Simulation summary

PBEsol gives orthorhombic In4GaAsBi4 [Imm2] an atomic volume of 34.6 Å3/atom.

HSE06 predicts that tetragonal intermetallic ScZrV2Bi2 [I4mm] (remark: without LO-TO splitting) has a maximum zone-center phonon frequency (no LO-TO splitting) of 274 cm⁻¹.

HSE06 gives orthorhombic intermetallic CaLaGa4 [Imm2] a θD^el of 298.4 K.

rVV10 gives SiF4 [I-43m] (at 2 GPa) an atomic volume of 13.5 Å3/atom. In the lab, SiF4 (I-43m) at ambient pressure shows a volume of 15.83 Å³/atom (diffraction).

r2SCAN predicts that cubic Mg3GaN (magnesium gallium nitride) [Pm-3m] has a lowest optical phonon frequency at Γ (imaginary shown as negative) of 162.3 cm⁻¹, a λep of 0.325 and a mean free path le of conduction electrons at 300 K of 12.87 nm.

GW (G0W0@PBEsol) gives rhombohedral ScZn3AlO6 (scandium zinc aluminum oxide) [R3m] a calculated smallest valence-to-conduction band gap at the same k-point of 3.922 eV.

PBEsol predicts that rhombohedral B7P2As3Sb2 [R3m] has an elastic constant C33 of 329.1 GPa, an elastic constant C44 of 105.5 GPa, a Poisson's ratio (Voigt–Reuss–Hill average) of 0.161, a Vickers hardness HV from an empirical formula of 17.67 GPa, a longitudinal wave velocity of the polycrystalline aggregate of 7.551 km/s and an aggregate shear-wave velocity VS of 4.801 km/s.

r2SCAN+D3(BJ)-ATM predicts that monoclinic Hg3In3As2PSe3 [Cm] ((010) biaxial strain, ε = +1.5%) has an atomic volume of 28.6 Å3/atom.

PBEsol gives RbMgTeI [P3m1] a bulk elastic modulus of 21 GPa.

r2SCAN gives cubic Ba2AlBiO6 (barium aluminum bismuth oxide) [Fm-3m] a formation enthalpy of -2.49 eV per atom.

optB86b-vdW gives orthorhombic intermetallic La2PdCuAl4 [Amm2] a density of states N(E) averaged over approximately EF ± 0.2 eV of 0.449 states/eV per atom.

vdW-DF-C09 gives Hg4S2SeTe [Amm2] a formation enthalpy of -0.28 eV per atom.

HSE06 gives tetragonal Cs2GeCl5Br [I4mm] (+0.8% uniaxial strain parallel to [110]) (remark: without LO-TO splitting) a maximum zone-center phonon frequency (no LO-TO splitting) of 306 cm⁻¹.

PBEsol gives tetragonal BeLi2Br4 (beryllium lithium bromide) [I-42m] a total (electronic + ionic) dielectric constant of 4.8.

PBEsol predicts that RbPI6 [C2/m] has a density of states N(E) averaged over approximately EF ± 0.2 eV of 0.660 states/eV per atom.

r2SCAN+D3(BJ)-ATM gives B19 MoRh [Pmma] a density of states N(E) averaged over approximately EF ± 0.2 eV of 0.762 states/eV per atom and an average Fermi velocity of 5.297 10⁵ m/s.

LDA gives RbKZnO2 [I4mm] an atomic volume of 19.9 Å3/atom.

HSE06 predicts that orthorhombic W2CSi [Pmm2] has an atomic volume of 13.0 Å3/atom.

HSE06 predicts that tetragonal intermetallic SrMg2CuGa [I4mm] (remark: doubtful: it includes the strain energy of another functional's geometry) has a formation enthalpy of -0.20 eV per atom.

MACE-MPA-0 (machine-learned potential) gives orthorhombic Ba2PtO4 (barium platinum oxide) [Cmmm] a bulk elastic modulus of 76 GPa.

PET-OMat-S (machine-learned potential) gives rhombohedral La2ZnNiO6 (lanthanum zinc nickel oxide) [R-3] an atomic volume of 11.9 Å3/atom.

r2SCAN predicts that InGa2Al2P5 [I-4m2] has a lowest optical phonon frequency at Γ (imaginary shown as negative) of 69.50 cm⁻¹.

r2SCAN gives rhombohedral NaLiCo2O4 (sodium lithium cobalt oxide) [R-3m] (1/1 superlattice) (remark: doubtful: two programs disagree under PBEsol) a κph ∥ c at 300 K of 7.107 W/m-K.

LDA predicts that tetragonal dizirconium silicide (Zr2Si) [I4/mcm] ((001) biaxial strain, ε = -1.6%) has a density of states N(E) averaged over approximately EF ± 0.2 eV of 0.558 states/eV per atom.